DFT results

compound  space group  case  method  result  measured
K2RhF6(10-10) surface  P-3m1  9.9-Å-thick slab  SevenNet-l3i5 (machine-learned potential)  specific surface energy 0.2 J m-2  -
Al4SbAs3  P-43m  -  r2SCAN  empirically estimated Vickers hardness 6.222 GPa; speed of sound (longitudinal, polycrystalline) 5.690 km s⁻¹; polycrystalline transverse sound velocity 3.268 km s⁻¹; θD from elastic constants 372.3 K  -
Si3C2Ge  I-4m2  (100) surface, 9.8 Å film  LDA  electronic density of states near the Fermi level (within about 0.2 eV) 0.126 states/eV per atom  -
SbVN2Cl2  R3m  -  PBE+D3(BJ)  V/N 16 Å³/atom  -
α-cristobalite SiO2(001) surface  P41212  7.1-Å-thick slab  r2SCAN  calculated Eg^dir 4.268 eV  bulk SiO2 (P42/mnm): optical gap 8.75 eV (single crystal, 290 K, optical absorption threshold)
Hf2GaSb3  P-4m2  Zn_{Ga}, sublattice concentration 1/4  PBE  electronic density of states near the Fermi level (within about 0.4 eV) 0.387 states/eV per atom  -
Ta2O5  Cmmm  -  HSE06@PBE  calculated energy gap 3.9 eV  Ta2O5 (phase not stated): band gap 4.0 eV (n-type)
Ga2AlAs3  Imm2  Ga_{Al}^×, 30-atom cell, chemical potentials of the pure elements  PET-OMat-S (machine-learned potential)  defect formation energy 0.3 eV  -